DFT (r2SCAN) predicts that Eu2H2O (space group P-3m1) has a largest local moment of 6.53 μ_B, a magnetization of 2.22 T, a magnitude of the spin polarization at the Fermi level of 100 % and an energy by which FM order is favored over the best competing order of 33 meV per magnetic atom.

DFT (PBE) predicts that F4KMn (space group R-3) has a largest local moment of 3.11 μ_B, a magnetization of 0.47 T and an energy by which FM order is favored over the best competing order of 11.4 meV per magnetic atom. Experimentally, F4KMn (phase not stated) has an ordered moment of 2.83 μB (for Mn, 1.5 K, neutron powder diffraction).

DFT (r2SCAN) predicts that CoS8Zr4 (space group Pm) (remark: the magnetic order is undecided) has a largest local moment of 1.83 μ_B and a magnetization of 0.04 T.

r2SCAN+U predicts that LiMoF4 (space group C2221) has a largest local moment of 1.71 μ_B, a magnetization of 0.00 T and an energy by which FM order is favored over the best competing order of -12.7 meV per magnetic atom.

r2SCAN+U gives F24K6Ni5 (space group R-3m) a largest local moment of 1.76 μ_B, a magnetization of 0.00 T and an energy by which FM order is favored over the best competing order of -3 meV per magnetic atom.

DFT (r2SCAN) gives F8NiRu (space group C2/m) (remark: the magnetic order is undecided) a largest local moment of 1.50 μ_B, a magnetization of 0.00 T and an energy by which FM order is favored over the best competing order of -21.5 meV per magnetic atom.

r2SCAN+U predicts that CuFeO6Pb2Sr2 (space group Pnc2) has a largest local moment of 3.87 μ_B, a magnetization of 0.00 T and an energy by which FM order is favored over the best competing order of -215 meV per magnetic atom.

DFT (r2SCAN) gives CaFeO3 (space group R-3c) a largest local moment of 3.12 μ_B, a magnetization of 0.85 T, a magnitude of the spin polarization at the Fermi level of 5 % and an energy by which FM order is favored over the best competing order of 7.7 meV per magnetic atom. As measured, CaFeO3 (Pnma) has an ordered moment of 3.5 μB (for Fe, the larger of two Fe moments, in a spiral model, at 15 K, by neutron diffraction, on a powder).

DFT (r2SCAN) gives BaCuO6Si2 (space group I4/m) a largest local moment of 0.67 μ_B, a magnetization of 0.00 T and an energy by which FM order is favored over the best competing order of -7 meV per magnetic atom.

DFT (r2SCAN) gives BLi2Os2 (space group P63/mmc) a largest local moment of 0.09 μ_B, a magnetization of 0.04 T and a magnitude of the spin polarization at the Fermi level of 2 %.

DFT (r2SCAN) gives Co5Li (space group P-62m) a largest local moment of 1.89 μ_B, a magnetization of 1.56 T, a magnitude of the spin polarization at the Fermi level of 66 % and an energy by which FM order is favored over the best competing order of 140 meV per magnetic atom.

r2SCAN+U predicts that Cl4CuFe (space group I-4) (remark: the magnetic order is undecided) has a largest local moment of 3.83 μ_B, a magnetization of 0.38 T and an energy by which FM order is favored over the best competing order of 0.0 meV per magnetic atom.

r2SCAN+rVV10 gives MnTe (space group P21/m) a largest local moment of 4.27 μ_B, a magnetization of 0.00 T and an energy by which FM order is favored over the best competing order of -283 meV per magnetic atom. In the lab, MnTe (hexagonal NiAs type, P63/mmc) shows an ordered moment of 4.8 μB (for Mn, neutron diffraction).

r2SCAN+U gives MnO (space group P21/c) a largest local moment of 3.99 μ_B, a magnetization of 0.00 T and an energy by which FM order is favored over the best competing order of -125.6 meV per magnetic atom. Experiment gives MnO (Fm-3m) an ordered moment of 5 μB (for Mn, neutron diffraction).

DFT (r2SCAN) gives GeMn2Se4 olivine a largest local moment of 4.40 μ_B, a magnetization of 0.00 T and an energy by which FM order is favored over the best competing order of -57 meV per magnetic atom.

DFT (PBE) gives Rb2CoI4 (space group P21/m) a largest local moment of 2.30 μ_B, a magnetization of 0.00 T and an energy by which FM order is favored over the best competing order of -3 meV per magnetic atom.